Calculations on the (101) surface of La4YIn5 [P4/mmm] (11.2 Å film) with HSE yield a calculated band gap of 0.00 eV. With DFT-LDA, we obtain for Ga2CaSr (010) [Amm2, orthorhombic] (film thickness 4.1 Å) a calculated band gap of 0.00 eV. Calculations on double perovskite WNiCa2O6 (010) (film thickness 11.0 Å) with HSEsol yield a calculated band gap of 3.22 eV. Calculations on the (10-10) surface of GdAuSn [P63mc] (4.0 Å film) with HSE yield a calculated band gap of 0.00 eV. Calculations on Al6Cu3Rh [P3m1, trigonal] with SG4 yield a calculated band gap of 0.00 eV. With vdW-DF2, we obtain for the (11-20) surface of Co2PdNi [P-6m2] (3.8 Å film) a calculated band gap of 0.00 eV. Calculations on Al4AgNiCo2 (100) [Cmmm, orthorhombic] (film thickness 6.0 Å) with r²SCAN yield a calculated band gap of 0.00 eV. With rev-vdW-DF2, we obtain for Pb2HgSr4 [R-3m, rhombohedral] (remark: doubtful: the gap is so narrow that the bands may be crossed or inverted) a calculated band gap of 0.03 eV. Calculations on the (001) surface of Pd8Zn2As [Immm] (13.2 Å film) with r²SCAN yield a calculated band gap of 0.00 eV. In experiments on GaTe0.5Se0.5 (alloy, monoclinic, C2/m), the band gap is 1.8 eV (nanostructure, photoluminescence). Calculations on Ga2TeSe [C2/m] with HSE12 yield a calculated band gap of 1.53 eV. Calculations on the (110) surface of Ta5Pd [P4/mmm] (4.6 Å film) with DFT-LDA yield a calculated band gap of 0.00 eV. Calculations on Ga3PtLa (100) [I4mm, tetragonal] (film thickness 4.3 Å) with GGA-PBEsol yield a calculated band gap of 0.00 eV. With HSE, we obtain for the (11-20) surface of GaBNP [P3m1] (9.5 Å film) a calculated band gap of 2.05 eV. Experimentally, bulk Ca2CuO2Cl2 (I4/mmm) has an optical gap of 2.04 eV (charge-transfer peak in steady-state reflectivity at room temperature). With HSE, we obtain for the (100) surface of Ca2CuO2Cl2 [I4/mmm] (5.7 Å film) a calculated band gap of 0.00 eV. Calculations on In4GeSb2S [Fmm2] with r²SCAN yield a calculated band gap of 0.00 eV. With r²SCAN, we obtain for Ag4Pt4Sc3Y [Cm, monoclinic] a calculated band gap of 0.00 eV.